DFT results

According to r2SCAN+D3(BJ), Ge4Si5C3 (space group P3m1) (at 4 GPa) has a lattice parameter a of 3.587 angstrom, a length of lattice vector c of 17.43 angstrom, a density ρ of 3.994 g/cm3, a mean nearest-neighbour distance of 2.069 angstrom, a shortest Ge nearest-neighbour distance of 1.976 angstrom and a d_max from Ge to its first coordination shell of 2.373 angstrom.

At the PBE level, SiGe (space group P21/m) shows a lattice parameter a of 5.599 angstrom, a unit cell dimension b of 3.973 angstrom, a length of lattice vector c of 7.944 angstrom, a density ρ of 3.785 g/cm3, a mean nearest-neighbour distance of 2.398 angstrom and a β (conventional cell) of 90.07 degrees.

According to r2SCAN, Ga6N3P2As (space group P3m1) has a lattice parameter a of 3.543 angstrom, a length of lattice vector c of 17.61 angstrom, a density ρ of 5.180 g/cm3, a mean nearest-neighbour distance of 2.088 angstrom, a shortest As nearest-neighbour distance of 2.332 angstrom and a d_max from As to its first coordination shell of 2.460 angstrom.

According to PBE, rhombohedral Sb (space group R-3m) (-1% biaxial strain in the (0001) plane) has a lattice parameter a of 4.335 angstrom, a length of lattice vector c of 11.62 angstrom, a density ρ of 6.415 g/cm3, a mean nearest-neighbour distance of 2.942 angstrom, a shortest Sb nearest-neighbour distance of 2.942 angstrom and a d_max from Sb to its first coordination shell of 2.942 angstrom. When unstrained Sb (A7, R-3m) is measured, a = 4.301, c = 11.232 Å (78 K). When unstrained Sb (antimony, A7 (arsenic type), R-3m) is measured, the density is 6.7 g/cm³.

At the PBE level, HFeSe2 (space group Pnnm) (-2% biaxial strain in the (001) plane) shows a lattice parameter a of 5.174 angstrom, a unit cell dimension b of 5.788 angstrom, a length of lattice vector c of 3.716 angstrom, a density ρ of 6.411 g/cm3, a mean nearest-neighbour distance of 1.877 angstrom and a shortest Fe nearest-neighbour distance of 2.397 angstrom.

According to PBEsol, Zr2HfPb3O9 (space group P3m1) has a lattice parameter a of 5.852 angstrom, a length of lattice vector c of 7.276 angstrom, a density ρ of 8.671 g/cm3, a mean nearest-neighbour distance of 2.108 angstrom, a shortest Hf nearest-neighbour distance of 2.018 angstrom and a d_max from Hf to its first coordination shell of 2.140 angstrom.

According to rev-vdW-DF2, hydrogen chloride phase III (remark: doubtful) has a lattice parameter a of 5.959 angstrom. As measured, it has a = 5.825, b = 5.053, c = 5.373 Å (diffraction, on the paper's own axes).

At the PBE level, WTiO5 (space group Pmn2_1) shows a lattice parameter a of 3.814 angstrom, a unit cell dimension b of 3.918 angstrom, a length of lattice vector c of 12.69 angstrom, a density ρ of 5.458 g/cm3, a mean nearest-neighbour distance of 1.817 angstrom and a shortest W nearest-neighbour distance of 1.775 angstrom.

According to r2SCAN, In4CuAg3 (space group Pmm2) (+1.5% biaxial strain in the (001) plane) has a lattice parameter a of 3.189 angstrom, a unit cell dimension b of 8.904 angstrom, a length of lattice vector c of 5.744 angstrom, a density ρ of 8.617 g/cm3, a mean nearest-neighbour distance of 2.834 angstrom and a shortest In nearest-neighbour distance of 2.772 angstrom.

According to PBE+D3(BJ), BiSrS2F (space group P4/nmm) has a lattice parameter a of 4.025 angstrom, a length of lattice vector c of 13.93 angstrom, a density ρ of 5.589 g/cm3 and a mean nearest-neighbour distance of 2.564 angstrom. In experiments on it, a = 4.08, c = 13.754 Å (tetragonal layered, single crystal, 293 K, single-crystal XRD).

According to PBE, Ca2BaPAs (space group P4mm) has a lattice parameter a of 5.041 angstrom, a length of lattice vector c of 7.224 angstrom, a density ρ of 2.925 g/cm3 and a mean nearest-neighbour distance of 2.876 angstrom.

According to PBEsol, CuPt2Co5 (space group P3m1) (+1.5% biaxial strain in the (0001) plane) has a lattice parameter a of 2.635 angstrom, a length of lattice vector c of 16.26 angstrom, a density ρ of 12.71 g/cm3, a mean nearest-neighbour distance of 2.495 angstrom, a shortest Co nearest-neighbour distance of 2.396 angstrom and a d_max from Co to its first coordination shell of 2.635 angstrom.